First-principles data

N12-SX predicts that Cd$_2$Hg$_2$SSe$_3$ (space group P3m1) has a calculated E$_g$ of 0.56 eV. DFT (PBEsol) gives Li$_2$SiSeS$_2$ (space group Cc) a calculated E$_g$ of 3.10 eV. hybrid DFT (HSE06) predicts that ScGa$_2$AlN$_4$ (space group Pmm2) (uniaxial [100] strain of +3%, laterally clamped) has a calculated E$_g$ of 3.57 eV. r2SCAN+D3(BJ) gives P (phosphorus) (space group P2/m) (ε_[010] = -0.5%, uniaxial) (remark: doubtful: the gap is so narrow that the bands may be crossed or inverted) a calculated E$_g$ of 0.09 eV. In the lab, unstrained P (black phosphorus (orthorhombic), Cmce) shows a band gap of 0.33 eV (4.4 K, scanning tunneling spectroscopy). hybrid DFT (HSE06) gives PdIn$_6$ (space group P4/mmm) a calculated E$_g$ of 0.00 eV. hybrid DFT (HSE06) gives Mg$_2$Cd$_2$SeS$_3$ (space group P1) a calculated E$_g$ of 2.74 eV. DFT (PBEsol) gives ScLiSSe (space group R3m) a calculated E$_g$ of 1.32 eV. hybrid DFT (HSE06) gives Mg$_2$CdHgTe$_4$ (space group Pm) a calculated E$_g$ of 1.49 eV. hybrid DFT (HSE06) predicts that IrCuSn$_4$ (space group P4/mmm) has a calculated E$_g$ of 0.00 eV. SOGGA predicts that Al$_2$S$_3$ (aluminium sulfide) (space group Imm2) (at the lattice parameters of Al$_2$Se$_3$) has a calculated E$_g$ of 2.05 eV. In experiments on unstrained Al2S3 (α, P61), the band gap is 4.1 eV (300 K). optB88-vdW predicts that B2 VRu (space group Pm-3m) has a calculated E$_g$ of 0.00 eV. Measurements on it find a band gap of 0 eV (CsCl type, a metal, no gap). hybrid DFT (HSE06) predicts that yavapaiite-type BaGeP$_2$O$_8$ has a calculated E$_g$ of 6.55 eV.